formula	symmetry	case	functional	remark	result	observed
Fr2NaLiSe2	P-4m2	uniaxial ε_[100] = +3%, ε⊥ = 0	HSE06	-	calculated minimum vertical band gap 2.635 eV; median optical transition energy E_med 6.373 eV; E(ε) − E(0) 2.487 meV per atom; σ (uniaxial, tension positive) 0.868 GPa	-
HfW2S8	P-3m1	-	r²SCAN+D3(BJ)	-	calculated minimum vertical band gap 1.050 eV	-
LaNbS4	I41/a	-	PBEsol0	-	calculated minimum vertical band gap 2.804 eV	-
C2H8IN	C2/m	at p = 1.5 GPa	DD-r²SCANH	-	calculated minimum vertical band gap 7.355 eV	-
Pb7Se3Te4	R-3m	R-3m configuration, 29% heteroatomic pairs	HSE06	-	calculated minimum vertical band gap 1.020 eV	-
B20 RuGe	P213	+1.5% uniaxial strain along [001]	r²SCAN+rVV10	doubtful: the gap is so narrow that the bands may be crossed or inverted	calculated minimum vertical band gap 0.283 eV	unstrained RuGe (B20 cubic, P213): band gap = 0.15 eV (ceramic, electrical resistivity)
PbH3BCl5NSi	P21/m	-	B3LYP	-	calculated minimum vertical band gap 6.275 eV	-
La6SbPO6	Cm	-	HSE06	-	calculated minimum vertical band gap 1.371 eV	-
PbZn3SeTe3	Amm2	-	HSE06	-	calculated minimum vertical band gap 1.897 eV	-
Pb4H6Cl10Si4	P-1	-	GLLB-SC	-	calculated minimum vertical band gap 3.420 eV	-
SrPbW2Se8	I-4	-	AK13	-	calculated minimum vertical band gap 1.220 eV	-
Cd3STe2	P3m1	-	HSE06	-	calculated minimum vertical band gap 0.975 eV	-
LaPtSbO6	P312	(10-10)-plane biaxial strain: -0.8%	mTASK	-	calculated minimum vertical band gap 3.447 eV	-
InAl4P4Sb	R3m	(0001)-plane biaxial strain: +3%	HSE06	-	calculated minimum vertical band gap 1.305 eV; hole eff. mass (directional harmonic avg.) 0.289 m_0; E(ε) − E(0) 20.45 meV per atom; mean in-plane normal stress in the tension-positive convention 4.543 GPa	-
monoclinic tetrathiafulvalene (C6H4S4)	-	-	HSE06+D3(BJ)	-	calculated minimum vertical band gap 2.183 eV; hole eff. mass (directional harmonic avg.) 2.013 m_0	-
Ba3SrNb2O9	P-3m1	[0001], [11-20] shear strain component = +4.5%	mBJ	-	calculated minimum vertical band gap 3.783 eV	-
MnO3Cl	Cmc21	at p = 6 GPa	r²SCAN+D3(BJ)	-	calculated minimum vertical band gap 1.772 eV	-
C3H9ClPb	P21/m	-	HSE06+D3	-	calculated minimum vertical band gap 5.174 eV	-
C11H12FIN4O3	P1	at p = 2 GPa	HSE12s+SOC	-	calculated minimum vertical band gap 3.866 eV	-
NiPdGe2O8	Imm2	-	HSE06	doubtful	calculated minimum vertical band gap 1.218 eV	-
CsRbPtH4	I-4m2	+2% uniaxial strain along [100]	r²SCAN+rVV10	-	calculated minimum vertical band gap 2.931 eV	-
C22H12N2O2S	P-1	at p = 3 GPa	SCC-DFTB+LJ (tight binding)	-	calculated minimum vertical band gap 1.404 eV	-
Al2B4N3As3	Amm2	-	r²SCAN+D3(BJ)	-	calculated minimum vertical band gap 1.159 eV	-
Pb2Cd2SSe3	Cm	at p = 3 GPa	WC	-	calculated minimum vertical band gap 0.863 eV	-